DFT results

| Compound | Symmetry | System | Theory | Remark | Result | measured |
|---|---|---|---|---|---|---|
| ordered CoGe$_{0.125}$Si$_{0.875}$ | R3, rhombohedral | nickel-for-cobalt substitution (Ni$_{Co}$) (site 4 of 4), 1 out of 16 | GGA-PBE | doubtful: it includes the strain energy of another functional's geometry | substitution energy 0.10 eV | - |
| ordered Si$_{0.875}$Ge$_{0.125}$ | P-43m, cubic | - | LDA | - | heat of formation 0.01 eV/atom | - |
| fcc iridium | - | (110) facet, 12.2 Å thick | GGA-PBEsol | - | γ$_{surf}$ 3.34 J/m^2 | - |
| MoSi2-type Hf$_{2}$Cu | - | (110) facet, 8.8 Å thick | LDA | - | avg. NN distance r$_{NN}$ 2.666 angstrom; slab thickness between the outermost nuclei 6.453 angstrom; shortest interatomic distance 2.653 angstrom | - |
| Si1 Ta1 | P6$_{3}$/mmc, hexagonal | - | GGA-PBEsol | - | near-Fermi-level density of states (DOS, window half-width ≈ 0.2 eV) 0.811 states/eV per atom | - |
| ordered BiBr$_{2.5}$Cl$_{0.5}$ | - | atomically thin sheet | optB88-vdW | doubtful | valence band maximum below the vacuum level 7.55 eV | - |
| CaCdO2 | P4/mmm | neutral O vacancy (next to 4 Ca and 2 Cd), 32-atom cell | LDA | - | computed maximum bandgap in the neighbourhood of the Fermi energy 0.530 eV; computed energy separation between the highest filled and lowest empty states 0.530 eV | undoped Cd0.5Ca0.5O (alloy, Fm-3m): optical gap = 2.83 eV |
| zinc-blende Si$_{0.5}$Ge$_{0.5}$ | - | (110) facet, hydrogen-terminated film, 3.9 Å thick | PBE0@PBE | - | valence band maximum below the vacuum level 5.71 eV | - |
| 3C-SiC | F-43m | - | HSEsol | - | computed band gap E$_{g}$ 2.19 eV | band gap = 2.3 eV (β (cubic, 3C)) |
| TiSi2-type RuAl$_{2}$ | - | cobalt-for-ruthenium substitution (Co$_{Ru}$), 1 out of 8 | r²SCAN | - | total magnetic moment per cell 1 Bohr magnetons; largest on-site spin moment 0.893 Bohr magnetons | - |
| lanthanum oxyselenide | P-3m1, trigonal | (11-20) facet, 6.1 Å thick | HSE06@PBE | - | valence band maximum below the vacuum level 4.55 eV | - |
| ordered In$_{0.5}$Ga$_{0.5}$Se | R3m, rhombohedral | atomically thin sheet, 1L | PBE0@PBE | doubtful | valence band maximum below the vacuum level 6.88 eV | - |
| C2 Nb1 Ti1 | R-3m, rhombohedral | neutral niobium-on-titanium antisite (Nb$_{Ti}$), vs. pure elements, 28 atoms/cell | MACE-MPA-0 (machine-learned potential) | - | energy of formation 0.69 eV | - |
| rutile VO2 | P42/mnm | (001) surface, 7.1 Å film | GGA-PBE | - | work function Φ 4.82 eV | VO2 (P21/c): work function = 4.81 eV |
| MAX-phase Mo$_{2}$GaC | - | - | GGA-PBE | - | near-Fermi-level density of states (DOS, window half-width ≈ 0.4 eV) 0.570 states/eV per atom | - |
| Fe3 Sn1 | Fm-3m, cubic | (110) facet, 8.4 Å thick | RPBE | doubtful: it includes the strain energy of another functional's geometry | γ$_{surf}$ 1.39 J/m^2 | - |
| O3 Sr1 Ta1 | R-3m, rhombohedral | - | r²SCAN+rVV10 | - | near-Fermi-level density of states (DOS, window half-width ≈ 0.4 eV) 0.221 states/eV per atom | - |
| Mo5 W2 | C2/m, monoclinic | (001) facet, 5.2 Å thick | EAM (force field) | - | γ$_{surf}$ 2.59 J/m^2 | - |
| Cl1 P1 Zr1 | P3m1, trigonal | oxygen-for-chlorine substitution (O$_{Cl}$), +2.4% (0001) epitaxial strain, dopant fraction 1/9 | MACE-MPA-0 (machine-learned potential) | doubtful: it includes the strain energy of another functional's geometry | substitution energy -1.35 eV | - |
| Al5 Cd2 | I4/mmm, tetragonal | lithium-for-cadmium substitution (Li$_{Cd}$), 1 out of 10 | revPBE+D3(BJ) | doubtful: it includes the strain energy of another functional's geometry | substitution energy -1.03 eV | - |
| cubic cadmium(II) fluoride | - | (110) facet, 9.4 Å thick | LDA | - | avg. NN distance r$_{NN}$ 2.252 angstrom; slab thickness between the outermost nuclei 7.557 angstrom; shortest interatomic distance 2.217 angstrom | - |
| CaCdPb | P-62m | - | PET-OMAD-S (machine-learned potential) | - | V/N 26.9 Å³ per atom | - |
| ordered W$_{0.5}$Mo$_{0.5}$GeSi | C2/m, monoclinic | - | PET-MAD-S 1.6 (machine-learned potential) | - | K$_{0}$ 185 GPa | - |
| orthorhombic perovskite magnesium metagermanate | - | (001) facet, 9.9 Å thick | WC | - | computed lowest direct bandgap 1.991 eV | bulk MgGeO3 (Pbca): optical gap = 5.68 eV (polycrystal, 295 K, diffuse reflectance) |
| GaF3 | R-3c | - | GGA-PBE | - | computed band gap E$_{g}$ 4.40 eV | band gap = 9.8 eV |
| zincblende magnesium selenide | - | - | rev-vdW-DF2 | - | V/N 27.2 Å³ per atom | - |
| zircon-type yttrium orthoarsenate | - | (110) facet, 10.0 Å thick | GGA-PBEsol | - | valence band maximum below the vacuum level 7.65 eV | - |
| rock-salt potassium fluoride | - | (110) facet, 9.4 Å thick | HSE06@PBE | - | computed band gap E$_{g}$ 6.64 eV | bulk KF (rock salt, Fm-3m): band gap = 10.8 eV (mostly low-temperature values) |
| alpha-SnSe | Pnma | sheet, 3 layers | rev-vdW-DF2 | - | valence band maximum below the vacuum level 4.54 eV | SnSe (orthorhombic (GeS-type, Pnma)): ionisation energy = 4.92 eV ((100) face, XPS secondary cut-off) |
| VNbO4 | Imm2 | neutral O interstitial, 24-atom cell, from the pure elements | GGA-PBEsol | - | energy of formation -1.21 eV | - |
| Ga2Al3P2As3 | Imm2 | (100) surface, 4.0 Å film | HSE06@PBE | - | E$_{vac}$ − E$_{CBM}$ 3.46 eV | - |
| Ga2 In1 N6 Sc3 | P2/m, monoclinic | - | PET-MAD-S 1.6 (machine-learned potential) | - | G$_{VRH}$ 124.8 GPa; Young's modulus E in the Hill approximation 312.8 GPa; ω$_{max}$(Γ) of the simulation cell 695.4 cm⁻¹; mixing energy relative to ScInN$_{2}$ and ScGaN$_{2}$ in the P2/m structure 29.92 meV/atom; ν (Hill average) 0.253; polycrystalline longitudinal sound velocity 7.937 km s⁻¹ | - |